DFT results

crystal & symmetry & method & remark & volume per atom [Å³/atom] & measured \\
\hline
TlGaSeTe & R3m & PBEsol+D3 & - & 28.7 & - \\
HfN & Immm & PET-OMat-S (machine-learned potential) & - & 11.6 & HfN (Fm-3m): volume = 11.53 Å³/atom (diffraction) \\
ordered InSb0.75As0.25 & P-43m & RPBE+D3 & - & 34.3 & - \\
IrPtAl2 & P4/mmm & PET-OMAD-S (machine-learned potential) & - & 13.9 & - \\
IrPtGeSi & Pmn2_1 & MACE-MPA-0 (machine-learned potential) & - & 15.6 & - \\
SbPbAsO6 & P312 & PBE & - & 14.3 & - \\
TiSiN2O & Cc & MACE-MPA-0+D3(BJ) (machine-learned potential) & doubtful: it relaxed to a cell whose proportions differ from the given one's by over 8% & 13.4 & - \\
ordered Ta0.5Nb0.5P & Cm & PBE & - & 16.0 & - \\
GeSi2O6 & C2 & SevenNet-l3i5 (machine-learned potential) & - & 13.7 & - \\
Mg2Cu3Ag & R-3m & PET-OMat-S (machine-learned potential) & - & 15.7 & - \\
ordered Cs0.25Rb0.75O & C2 & RPBE & - & 26.3 & - \\
Ta2ZrN3 & P-62m & r²SCAN & - & 11.8 & - \\